DFT results

Q: What does PBEsol, harmonic, on the crystal relaxed again in that give for barium hexaferrite (BaFe12O19) (remark: relaxed again to a volume 8% smaller than its ground state's; without LO-TO splitting)?
A: The highest phonon wavenumber at q = 0 (without LO–TO splitting) is 621 cm-1.
Experiment gives BaFe12O19 (M-type hexaferrite (magnetoplumbite), P63/mmc) a highest zone-centre phonon of 720 cm⁻¹ (film, Raman scattering).

Q: What does r²SCAN give for orthoferrite YbFeO3 (No. 62)?
A: The E_coh is 5.62 eV/atom.

Task: estimate the r²SCANh result for ferroselite (FeSe2).
Answer: calculated smallest direct gap 2.28 eV

Task: estimate the PBE+D3 result for alpha-SnSe.
Answer: bulk modulus K 35 GPa
Experiment gives it a bulk modulus of 31.1 GPa (alpha-SnSe, GeS type, orthorhombic Pnma, synchrotron powder XRD in DAC).

Q: What does HSE06+D3 give for Ba3MgSb2O9 (No. 194)?
A: The mean atomic volume is 14 A^3/atom.
As measured, it has a volume of 14.21 Å³/atom (diffraction).

Q: What does GGA-PBEsol give for WOCl4 (No. 79)?
A: The highest vibrational frequency at Γ including longitudinal-transverse optical splitting is 884 cm-1.

Q: What does PBE+D3 give for YbTe (No. 225)?
A: The a-axis length is 6.181 angstrom.
Experimentally, it has a = 6.366 Å (diffraction).

Task: estimate the optB88-vdW result for rhombohedral PrAlO3.
Answer: shear modulus of a randomly oriented polycrystal 118 GPa, polycrystalline Young's modulus E 294 GPa, ν_iso 0.246, elastic tensor component C11 352 GPa, elastic tensor component C12 128 GPa and elastic tensor component C13 93.8 GPa

Q: What does rVV10 give for LuCo3B2 (No. 191)?
A: The mean atomic volume is 11 A^3/atom.
In the lab, it shows a volume of 10.77 Å³/atom (diffraction).

Q: What does AFQMC give for LiN3 (C2/m) (on the r2SCAN structure) (remark: in a supercell of 12 atoms, carried to the infinite crystal by the RPA)?
A: The mean atomic volume is 11 A^3/atom.

Task: estimate the r²SCAN+D3 result for C15 MgCu2.
Answer: mean atomic volume 14 A^3/atom
Experimentally, it has a volume of 14.42 Å³/atom (diffraction).

Task: estimate the r²SCAN result for rock-salt PbTe (Fm-3m).
Answer: ε∞ 22.8
As measured, PbTe (Fm-3m) has an electronic permittivity of 34 (NaCl type, 4.2 K, from magnetoplasma fit, n-type, strip-line magnetoplasma spectroscopy).

Q: What does r²SCAN give for LBO (LiB3O5) (No. 33)?
A: The mean atomic volume is 9 A^3/atom.
Experiment gives it a volume of 8.97 Å³/atom (248 K, diffraction).

Task: estimate the revPBE result for Ni2ZrAl (No. 225).
Answer: magnetization M 0.0 μ_B/atom

Task: estimate the G0W0 from r²SCAN, plus r²SCAN's shift by spin-orbit coupling result for ZnB12O14(OH)10 (No. 14) (at the r2SCAN+rVV10 geometry).
Answer: calculated band gap 9.5 eV

Task: estimate the revPBE result for V2CAs (No. 194).
Answer: formation energy -0.5 eV/atom

Q: What does rev-vdW-DF2 give for Li3NiCoMnO6 (C2) (remark: without LO-TO splitting)?
A: The highest phonon wavenumber at q = 0 (without LO–TO splitting) is 575 cm-1.

Task: estimate the HISS result for CsDyZnTe3 (No. 63) (at the r2SCAN+rVV10 geometry) (remark: 4f levels left out).
Answer: calculated band gap 2.3 eV
In the lab, CsDyZnTe3 (Cmcm) shows a band gap of 2.12 eV (approximate value).

Q: What does vdW-DF3-opt2 give for NaCl-type SrO?
A: The formation energy is -3.0 eV/atom.
Measurements on SrO (Fm-3m) find a formation enthalpy of -592.3 kJ/mol (298 K).

Q: What does PBE+D3 give for chalcopyrite CdSnAs2?
A: The a-axis length is 6.133 angstrom and the cell parameter along the c axis is 12.011 angstrom.
As measured, it has a = 6.089, c = 11.925 Å (chalcopyrite, 298 K).

Task: estimate the GGA-PBE result for A15 V3Ir (No. 223).
Answer: formation energy -0.5 eV/atom

Task: estimate the CAM-B3LYP result for B1 RbCl (at the r2SCAN+rVV10 geometry).
Answer: calculated smallest direct gap 9.20 eV
In the lab, RbCl (Fm-3m) shows a band gap of 8.5 eV (NaCl structure).

Task: estimate the vdW-DF2 result for LaOs4Sb12 (No. 204).
Answer: speed of sound for longitudinal waves 3.89 km s⁻¹, speed of sound (shear) 2.24 km s⁻¹ and characteristic Debye temperature Θ 245 K
Experiment gives it a Debye temperature of 270 K (single crystal, calorimetric, relaxation calorimetry).

Q: What does HSE06+D3 give for YbFe2O4 (R-3m) (remark: D3 may have made this false)?
A: The calculated band gap is 1.6 eV.
Experimentally, YbFe2O4 (R-3m) has an optical gap of 0.1 eV (approximate, linear extrapolation of absorption coefficient, ~50 nm film on YSZ (111), optical absorption edge extrapolation).